DFT results

Within r2SCAN meta-GGA, Sr2ScBiO6 (space group R-3) (remark: without LO-TO splitting) is found to have a top optical phonon of 714 cm-1.

Sr3Ga2Se6 (space group I4/mmm) was studied in DFT (PBEsol), where its volume equals 26.8 Å³/atom.

ScSbO4 (space group Cmmm) ((010) biaxial strain, ε = -2%) was studied in MACE-MPA-0 (machine-learned potential), where its volume equals 11.9 Å³/atom.

Within WC, YFe2Ga2C (space group P4/mmm) ((001) biaxial strain, ε = +1.5%) is found to have a density of states within about 0.2 eV of the Fermi level of 0.714 states/eV per atom.

Within r2SCAN meta-GGA, MgAl2Se2S2 (space group P2) is found to have a hole mass (harmonic mean over directions) of 1.017 m_e, a highest zone-centre vibration of the computed cell of 463.8 cm⁻¹ and an energy of mixing from MgAl2Se4 and MgAl2S4 in the P-42m structure of 3.173 meV/atom.

Nb3SnS7Se (space group P3m1) was studied in PET-OMat-S (machine-learned potential) (remark: doubtful: it includes the strain energy of another functional's geometry), where its energy of formation equals -0.74 eV/atom.

Within DFT (PBEsol), C14 ZrAl2 (remark: doubtful) is found to have a phonon-limited resistivity at 300 K of 38.7 μΩ cm.

delafossite AgAlO2 (space group R-3m) ((0001) biaxial strain, ε = -0.5%) was studied in MVS, where its theoretical band gap equals 2.03 eV. As measured, unstrained AgAlO2 (R-3m) has an optical gap of 3.6 eV (powder, diffuse reflectance).

Ir3Pd3Ge2Si (space group P-6) was studied in rev-vdW-DF2, where its density of states within about 0.2 eV of the Fermi level equals 0.677 states/eV per atom.

Within HSE06 hybrid DFT, MnN (space group P-62m) is found to have a theoretical band gap of 0.00 eV.

Within DFT (PBEsol), ZrTe (space group P63mc) is found to have an energy relative to the P-6m2 structure of 608.9 meV/atom.

ordered GaP0.8As0.2 (space group I-4m2) was studied in DD-r2SCANH, where its theoretical band gap equals 2.25 eV. Experimentally, GaP0.8As0.2 (alloy, F-43m) has a band gap of 2.2 eV (300 K).

PbLaAuSeTe2 (space group Cmcm) was studied in CAM-B3LYP, where its theoretical smallest direct gap equals 3.982 eV.

CaSc2Ru (space group P4/mmm) was studied in PET-OMat-S (machine-learned potential), where its bulk modulus equals 54 GPa.

Within MACE-MPA-0 (machine-learned potential), CaIn2TiO6 (space group R3) is found to have an energy of formation of -2.42 eV/atom.

MgBe5S2Te4 (space group P3m1) (uniaxial strain ε = -3% along [0001]) was studied in DFT (PBEsol), where its volume equals 20.5 Å³/atom.